DFT results

According to DFT (r2SCAN), CoNb₂C₂ [No. 139] has a formation energy of -0.49 eV per atom. At the HSE06+D3 level, CdTe [No. 55] shows a bulk modulus in HSE06 of 28 GPa, a shear modulus in HSE06 of 13 GPa, a Young's modulus in HSE06 of 33 GPa, a mean sound speed of 1.63 km/s and a shear modulus of the softest plane and direction of 8.9 GPa. In experiments on CdTe (F-43m), the shear modulus is 14 GPa (polycrystal, 298 K). In experiments on CdTe (zincblende, F-43m), the bulk modulus is 42 GPa (powder, high-pressure XRD) and the Young's modulus is 37 GPa. According to r2SCAN+rVV10, the (100) surface of Ga2SbAs [Pna21] has a surface energy of 0.66 J/m². At the DFT (r2SCAN) level, a (331)-oriented Al₈Os₇Sc₆Si₈ surface [No. 225] shows a surface energy of 1.81 J/m².